First-principles data

HSE06+D3 predicts that Cu2ZnSnS4 [I-4] has a formation energy of -0.6 eV per atom. As measured, it has a formation enthalpy of -467.6 kJ/mol.
r2SCAN gives the (010) surface of Ba3AlO5 [Pnma] a surface energy of 0.6 J/m².
r2SCAN predicts that nickel at an interstitial site in pyrite PtN2 has a binding energy of one added Ni atom of -8.40 eV, a volume that one added Ni atom takes up of 18.4 Å³ and a change of the cell's net moment with one Ni atom added of 0.00 μB.
r2SCAN predicts that the (001) facet of Li2ZnF4 [P4122] has a surface energy of 0.6 J/m².
the study of a defect in DD-RSH-CAM (with r2SCAN+rVV10's lattice and size correction) predicts that an aluminum monovacancy in MgAl2Se2S2 [R-3m] has a defect's donor level by DD-RSH-CAM, below the conduction-band bottom of 2.40 eV, a defect's acceptor level by DD-RSH-CAM, above the valence-band top of 1.60 eV and a defect's deepest level by DD-RSH-CAM, from the nearer band edge of 1.60 eV.
rev-vdW-DF2 predicts that BiInSe3 [Cmc21] has a formation energy of -0.4 eV per atom.
r2SCAN predicts that Zr4Ir2N [Fd-3m] has a volume of 17 Å³ per atom.
r2SCAN, against HSE06's band edges gives a tungsten-for-phosphorus substitution in epsilon-VO(PO4) [Cc] a defect's donor level, below the conduction-band bottom of 0.71 eV and a defect's deepest level, from the nearer band edge of 0.71 eV.
r2SCAN gives Sc4In2O9 [P-3c1] a share of the equilibrium shape on {0001} of 8 %.
r2SCAN+rVV10 gives RhHf6Mo11O48 [Cm] a formation energy of -2.4 eV per atom.
r2SCAN gives Nb6PdPt [Pm-3] a volume of 17 Å³ per atom.
r2SCAN+rVV10 gives ScNiZn [Pnma] a volume of 15 Å³ per atom.
r2SCAN predicts that the (411) facet of VPt8 [I4/mmm] has a surface energy of 1.9 J/m².
the study of a defect (r2SCAN, against HSE06's band edges) gives nickel at an interstitial site in Y3Si6N11 [P4bm] a defect's formation energy in mid-gap, under the growth that favours it of 1.40 eV and an interstitial's formation energy in mid-gap, from its element of 1.40 eV.
r2SCAN gives Nb2OsB2 [P4/mnc] a density of 11.06 g/cm³, an energy above competing phases of 24 meV/atom, a cohesive energy of 7.34 eV/atom and a states at Fermi level of 0.45 per eV per atom.
r2SCAN predicts that α-BiB3O6 [C2] has a formation energy of -2.3 eV per atom.
rev-vdW-DF2 gives FeV2Se5 [Cmcm] (remark: the magnetic order is undecided) a magnetic moment of 0.1 μB per atom.
r2SCAN predicts that Ga2GeO4(OH)2 [Pna21] has a magnetic moment of 0.0 μB per atom.
HSE06 predicts that KCOF3 [P21/c] has a calculated band gap of 8.8 eV.
r2SCAN+rVV10 predicts that Rh2CuSb [I4/mmm] has a magnetic moment of 0.0 μB per atom.
r2SCAN+U predicts that SrCoRuO5 [C2/c] has a largest atomic moment of 2.71 μB, a magnetisation of 0.11 T and a lead of parallel spins over the best other order of -254 meV per magnetic atom.
r2SCAN predicts that the (001) facet of La3CoSn7 [Amm2] (remark: on the La side of (001), with the saddle 0.14 eV below the gas) has a barrier to splitting gaseous H2O in r2SCAN of 0.00 eV.
r2SCAN gives KPrO2 [R-3m] a formation energy of -2.8 eV per atom.
r2SCAN predicts that Bi7CoAl8(BO3)16 [C2] has a density of 4.12 g/cm³, an energy above competing phases of 56 meV/atom and a cohesive energy of 5.99 eV/atom.